Calculated properties

cubic Rb$_{2}$SnCl$_{6}$ (rubidium tin chloride) (Fm$\bar{3}$m) | DFT-HSE06 | theoretical band gap 3.8 eV; vs measured: optical gap 4.42 eV (powder, diffuse reflectance)
KCdAs (P-6m2) | DFT-HSE06 | theoretical band gap 0.4 eV
orthorhombic K$_{2}$AgSb (potassium silver antimonide) (Cmcm), start: r²SCAN | GW (G₀W₀@r²SCAN) | theoretical band gap 2.0 eV
RbAgThTe3 (Cmcm) | DFT-PBE | theoretical band gap 1.4 eV